Simulation summary

r2SCAN+D3(BJ)-ATM run on Na4AgI5 (space group No. 166) finished: calculated largest gap near EF = 3.334 eV, calculated electronic gap between occupied and empty levels = 3.334 eV
AM05 run on Sc3In2Al3N8 (space group No. 10) finished: calculated largest gap near EF = 1.454 eV, calculated electronic gap between occupied and empty levels = 1.454 eV
SCAN+rVV10 run on RbKMgCl4 (space group No. 107), Bi incorporated on the Mg sublattice, site fraction 1/5 finished: calculated largest gap near EF = 2.424 eV, calculated electronic gap between occupied and empty levels = 1.109 eV
HSE06 run on SnSi7C8 (space group C2), neutral Si vacancy (site 4 of 4), 48-atom cell finished: calculated largest gap near EF = 0.626 eV, calculated electronic gap between occupied and empty levels = 0.430 eV, net spin magnetization integrated over the cell = 2 μB, highest spin magnetic moment among all atomic sites = 0.459 μB
HSE06 run on LiSc2NbN4 (space group No. 42), P incorporated on the N sublattice (next to 1 Li, 1 Nb and 4 Sc), site fraction 1/16 finished: calculated largest gap near EF = 1.662 eV, calculated electronic gap between occupied and empty levels = 1.662 eV
HSE06 run on ordered In0.5Ga0.5As (space group No. 121), neutral vacancy on the As sublattice (next to 1 Ga and 3 In), cell size N_atoms = 32 finished: calculated largest gap near EF = 0.306 eV, calculated electronic gap between occupied and empty levels = 0.000 eV [experiment: In0.5Ga0.5As (alloy, F-43m): band gap 0.72 eV (polycrystal, 300 K, direct, n = 5e16 to 2.5e18 cm-3, photoconductivity)]
HSE06 run on ordered Si0.5Ge0.5 (space group No. 160) finished: calculated largest gap near EF = 1.007 eV, calculated electronic gap between occupied and empty levels = 1.007 eV [experiment: Si0.5Ge0.5 (alloy, amorphous): optical gap 1.43 eV (film, hydrogenated a-Si,Ge:H, about 50 at.% Ge, magnetron sputtered, Tauc plot)]
sX-LDA run on SrI4 (space group P-1), neutral I interstitial, 30-atom cell finished: calculated largest gap near EF = 0.936 eV, calculated electronic gap between occupied and empty levels = 0.936 eV, net spin magnetization integrated over the cell = 1 μB, highest spin magnetic moment among all atomic sites = 0.410 μB
HSE06@PBE run on HfGeO4 (space group C2/c), P substituting for O, 1 in 16 finished: calculated largest gap near EF = 1.969 eV, calculated electronic gap between occupied and empty levels = 1.667 eV, net spin magnetization integrated over the cell = 1 μB, highest spin magnetic moment among all atomic sites = 0.241 μB
r2SCAN+rVV10 run on Sc3GaO6 (space group R-3), Ge substituting for Ga (site 1 of 2), 1 in 4 finished: calculated largest gap near EF = 4.902 eV, calculated electronic gap between occupied and empty levels = 0.000 eV
r2SCAN+rVV10 run on TlCdZrF7 (space group Cmcm), neutral Tl vacancy, 40-atom cell finished: calculated largest gap near EF = 4.573 eV, calculated electronic gap between occupied and empty levels = 0.509 eV
r²SCAN run on Ag5PO4Te (space group P4/nmm), Bi substituting for Te, 1 in 4 finished: calculated largest gap near EF = 0.369 eV, calculated electronic gap between occupied and empty levels = 0.000 eV
GAM run on AlP (space group P42/mnm), Se substituting for P, 1 in 32 finished: calculated largest gap near EF = 2.066 eV, calculated electronic gap between occupied and empty levels = 0.000 eV [experiment: undoped AlP (F-43m): band gap 2.45 eV (300 K, indirect absorption edge)]
HSE06 run on Ga2Al2AsSb3 (space group No. 25), neutral As on the Ga site (next to 2 As and 2 Sb), cell size N_atoms = 32 finished: calculated largest gap near EF = 0.692 eV, calculated electronic gap between occupied and empty levels = 0.692 eV
DD-RSH-CAM run on KLa2TaO6 (space group No. 12), neutral vacancy on the O sublattice (site 4 of 4), cell size N_atoms = 40 finished: calculated largest gap near EF = 3.900 eV, calculated electronic gap between occupied and empty levels = 2.739 eV
LDA run on RbKAlF5 (space group No. 47), neutral vacancy on the Al sublattice, cell size N_atoms = 32 finished: calculated largest gap near EF = 6.486 eV, calculated electronic gap between occupied and empty levels = 0.000 eV
SCAN+rVV10 run on BaZnCr2O8 (space group No. 148) finished: calculated largest gap near EF = 2.860 eV, calculated electronic gap between occupied and empty levels = 2.860 eV
HSE06 run on BaH2TeO2F4 (space group Pmn21), Al substituting for Te, 1 in 4 finished: calculated largest gap near EF = 3.724 eV, calculated electronic gap between occupied and empty levels = 1.976 eV, net spin magnetization integrated over the cell = 1 μB, highest spin magnetic moment among all atomic sites = 0.180 μB [experiment: undoped BaH2TeO2F4 (Pmn21): optical gap 5.9 eV]
DD-r2SCANH run on Cs2GeSe3 (space group No. 12), neutral vacancy on the Ge sublattice, cell size N_atoms = 36 finished: calculated largest gap near EF = 3.386 eV, calculated electronic gap between occupied and empty levels = 3.386 eV
LDA run on ordered Cs0.75Rb0.25Br (space group No. 139) finished: calculated largest gap near EF = 3.898 eV, calculated electronic gap between occupied and empty levels = 3.898 eV
LDA run on ordered Li2S0.5Se0.5 (space group No. 123), Cl incorporated on the S sublattice, site fraction 1/4 finished: calculated largest gap near EF = 2.648 eV, calculated electronic gap between occupied and empty levels = 0.000 eV
vdW-DF-C09 run on Ca2ZrPbO6 (space group No. 146), neutral Pb on the Ca site (site 1 of 2), cell size N_atoms = 40 finished: calculated largest gap near EF = 1.694 eV, calculated electronic gap between occupied and empty levels = 1.694 eV
GW (G0W0 from PBE) run on Li3TaO4 (space group I-43m), neutral O vacancy (next to 5 Li and 1 Ta), 32-atom cell finished: calculated largest gap near EF = 3.176 eV, calculated electronic gap between occupied and empty levels = 2.710 eV [experiment: undoped Li3TaO4 (alloy, Fm-3m): band gap 4.65 eV]
SCAN+rVV10 run on LiInPb2O6 (space group No. 146), Sn incorporated on the In sublattice, site fraction 1/4 finished: calculated largest gap near EF = 0.733 eV, calculated electronic gap between occupied and empty levels = 0.000 eV
HSE06 run on stannite-type Cu2CdSnS4, P incorporated on the Sn sublattice, site fraction 1/4 finished: calculated largest gap near EF = 0.819 eV, calculated electronic gap between occupied and empty levels = 0.000 eV [experiment: undoped Cu2CdSnS4 (tetragonal, I-42m): band gap 1.39 eV]
DD-RSH-CAM run on MgZn2Se2Te (space group No. 44), Bi incorporated on the Mg sublattice, site fraction 1/5 finished: calculated largest gap near EF = 1.276 eV, calculated electronic gap between occupied and empty levels = 1.276 eV, net spin magnetization integrated over the cell = 1 μB, highest spin magnetic moment among all atomic sites = 0.313 μB
r2SCAN0 run on AlPSSe3 (space group No. 1), I incorporated on the S sublattice, site fraction 1/8 finished: calculated largest gap near EF = 2.069 eV, calculated electronic gap between occupied and empty levels = 2.069 eV, net spin magnetization integrated over the cell = 1 μB, highest spin magnetic moment among all atomic sites = 0.271 μB
TM run on cubic MgZrF6, Nb incorporated on the Zr sublattice, site fraction 1/4 finished: calculated largest gap near EF = 5.426 eV, calculated electronic gap between occupied and empty levels = 0.000 eV
HSE06 run on Mg2InSbO6 (space group R3) finished: calculated largest gap near EF = 4.155 eV, calculated electronic gap between occupied and empty levels = 4.155 eV
r2SCAN+rVV10 run on clinopyroxene MgGeO3 (space group C2/c), Zn substituting for Mg (site 1 of 2), 1 in 8 finished: calculated largest gap near EF = 3.271 eV, calculated electronic gap between occupied and empty levels = 3.271 eV [experiment: undoped MgGeO3 (Pbca): optical gap 5.68 eV (polycrystal, 295 K, diffuse reflectance)]
HSE06 run on BaScCuSe3 (space group No. 63), Bi incorporated on the Se sublattice (6-fold site), site fraction 1/18 finished: calculated largest gap near EF = 0.945 eV, calculated electronic gap between occupied and empty levels = 0.000 eV
PBEsol run on HgSe, 2D sheet finished: calculated largest gap near EF = 1.024 eV, calculated electronic gap between occupied and empty levels = 1.024 eV